We ran r2SCAN on NaPtAsS2 [Pca21, no. 29] and found that its separation ΔE between the top valence band and the next lower band at the hole band edge is 0.06 eV. We ran r2SCAN+rVV10 on manganese bromide [P-3m1, no. 164] and found that its calculated bandgap energy is 3.02 eV. Experimentally, MnBr2 (P-3m1) has a band gap of 4.4 eV (film, 1 layer, 1.7 K, scanning tunnelling spectroscopy).